First-principles data

compound; symmetry; method; theoretical electronic band gap [eV]; lab value
wurtzite AlN; -; B3LYP; 6.01; band gap = 6.2 eV (2H, direct)
Janus SnSSe; P3m1, trigonal; GW (G0W0@PBE); 1.35; SnSSe (alloy, P-3m1): band gap = 1.59 eV (nanostructure, diffuse reflectance)